crystal; space group; theory; remark; result; experiment
CoLa₂; No. 166; r²SCAN; -; first-neighbor distance r(La–Co) 2.77 Å; -
Cl₈CuNa₂Pu; No. 2; r²SCAN+rVV10; -; "density-of-states mass m_d* for holes 5.9 m_0; effective density of states for holes at T = 300 K 3.6e+20 per cm³; valence-band separation E_v1 − E_v2 within the VBM spin channel 0.11 eV; depth of the opposite-spin valence-band top below the VBM 0.04 eV"; -
BIrPd; No. 11; r²SCAN; -; "shear modulus μ 55.9 GPa; Young's modulus E 154 GPa; Poisson's ratio (μ) 0.38; theoretical density 13.7 g/cm³; bulk modulus under hydrostatic loading 206 GPa; universal elastic anisotropy (A_U) 11"; -
AgO₁₁P₃V₂; No. 15; r²SCAN+U; -; calculated minimum vertical gap between the valence and conduction bands 1.35 eV; -
Fr₂KNbTe₄; No. 121; r²SCAN+rVV10; -; "average Fr Bader charge 0.77 e; average K Bader charge 0.81 e; average Nb Bader charge 1.39 e; average Te Bader charge -0.94 e"; -
F₆RhSn; No. 2; r²SCAN; -; μ_Rh 0.71 μ_B; -
Ta; Pm-3n; r²SCAN; -; "Fermi-level DOS including spin-orbit effects 0.50 per eV per atom; spin-orbit-corrected cohesive energy E_coh 7.50 eV atom⁻¹"; Ta (Im-3m): cohesive energy = 8.1 eV per atom (0 K)
O₆RhScSr₂; No. 225; r²SCAN; -; calculated band gap in the semiconducting spin channel 2.78 eV; -
GaMg₄Sn₃; No. 25; r²SCAN; elastically unstable; "stiffness coefficient c11 82.7 GPa; stiffness coefficient c12 14.7 GPa; stiffness coefficient c13 41.3 GPa; stiffness coefficient c22 80.5 GPa; stiffness coefficient c23 34.4 GPa; stiffness coefficient c33 80.4 GPa"; -
AgO₈PaV₂; No. 164; HSE; -; calculated E_gap 4.04 eV; -
Sr2Ca5Sn3N2; Cmmm; r²SCAN; -; N(E_F) 0.15 per eV per atom; -
Cu₂GeSTe₂; No. 44; r²SCAN; -; "R(450 nm) 31 %; R(550 nm) 25 %; R(633 nm) 29 %; R(650 nm) 30 %"; -
Zn3Ta2O8; C2/c; r²SCAN; -; "average Bader volume of Zn 10.6 Å^3; average Bader volume of Ta 9.2 Å^3; average Bader volume of O 13.6 Å^3"; -
FeO₆WZn₂; No. 1; r²SCAN+U shifted to the HSE06 gap; -; "refractive index in the long-wavelength limit 2.29; high-frequency dielectric constant ε_∞ 5.24; refractive index at 589 nm 2.49; optical birefringence (λ → ∞) 0.091; birefringence at a wavelength of 589 nm 0.217; lowest photon energy with direct absorption coefficient α_dir ≥ 1 μm⁻¹ 2.20 eV"; -
ScZrPt2Zn2; P-3m1; r²SCAN; -; "imaginary dielectric function ε_2 (interband only) at 0.5 eV 88; imaginary dielectric function ε_2 (interband only) at 0.75 eV 60; imaginary dielectric function ε_2 (interband only) at 1 eV 36; imaginary dielectric function ε_2 (interband only) at 1.25 eV 22; imaginary dielectric function ε_2 (interband only) at 1.5 eV 16; imaginary dielectric function ε_2 (interband only) at 2 eV 13"; -
CuNi₄Sc; No. 216; r²SCAN; -; net magnetic moment μ 0.15 μ_B/atom; -
NbVW; No. 129; r²SCAN; -; "optical dielectric constant (real part, 633 nm) -2.6; Im(ε) at 633 nm 28"; -
As₂Cu₂LiLu; No. 164; r²SCAN; -; "optical dielectric constant (real part, 633 nm) 10; Im(ε) at 633 nm 18"; -
AlCa₂Ni₃Si₄; No. 115; r²SCAN; -; "unscreened free-carrier plasma energy ħω_p 4.97 eV; lowest bare plasma energy over all polarisations 3.74 eV; position of the lowest plasmon resonance 16.40 eV; quasi-static Q_LSPR (−ε_1/ε_2) at 633 nm 0.29; total solar absorptance of an opaque surface 42 %; T_lum (film thickness 10 nm) 42 %"; -
FeIr₅; No. 38; r²SCAN; -; net magnetic moment μ 0.52 μ_B/atom; -
V4Mn3Ir; Pmmm; r²SCAN; -; "dip position in the reflection spectrum 420 nm; R_min at the reflectivity dip 49 %"; -
AlCuPdZr; No. 186; r²SCAN; -; "average Bader volume of Zr 14.2 Å^3; average Bader volume of Pd 23.8 Å^3; average Bader volume of Cu 17.3 Å^3; average Bader volume of Al 9.7 Å^3"; -
TlSbSeS; P-1; r²SCAN+rVV10; -; average volume per atom 28.2 Å³ per atom; -
MnN₄Sr₄; No. 62; r²SCAN shifted to the HSE06 gap; -; "real part of the refractive index for E ∥ a at 589 nm 2.35; refractive index along the b axis at 589 nm 2.43; index of refraction for c-polarized light (589 nm) 2.44"; -
BiTiZr₄; No. 15; r²SCAN; -; "average Bader volume of Zr 21.7 Å^3; average Bader volume of Ti 18.9 Å^3; average Bader volume of Bi 32.9 Å^3"; -
GdLiPdSn; No. 216; r²SCAN; -; average volume per atom 19.3 Å³ per atom; -
Ni6Ge2As; P-62m; r²SCAN; -; "main component V_zz of the EFG tensor at Ge 8.54 ×10²¹ V/m²; Ge quadrupolar asymmetry parameter η_Q 0.00; magnitude of the Ge quadrupole coupling constant 40.5 MHz; highest Ge NQR frequency 6.75 MHz; main component V_zz of the EFG tensor at As -3.09 ×10²¹ V/m²; As quadrupolar asymmetry parameter η_Q 0.00"; -
CuLaS₃Sr; No. 62; r²SCAN; -; energy separation ΔE to the next valence band 0.13 eV; -
Cs₄Cu₃F₁₀; No. 12; r²SCAN+U; -; average volume per atom 18.2 Å³ per atom; Cs4Cu3F10 (P-1): volume = 18.43 Å³/atom (diffraction)
C₃₂H₃₂ClN₄O₄Ru₂; No. 82; r²SCAN+rVV10; -; stiffness coefficient c16 1.4 GPa; -
Ni₂S₃; No. 167; r²SCAN; -; "plasma frequency 2.07 eV; Fermi velocity v_F (rms) 2.80 ×10⁵ m/s; product of resistivity and mean free path 35.7 ×10⁻¹⁶ Ω m²; lowest Drude plasma frequency 1.95 eV; Drude plasma energy (maximum over directions) 2.29 eV; product of resistivity and electron mean free path along the most favourable axis 32.1 ×10⁻¹⁶ Ω m²"; -
AlPtTa; No. 216; r²SCAN; -; spin-orbit-corrected cohesive energy E_coh 6.21 eV atom⁻¹; -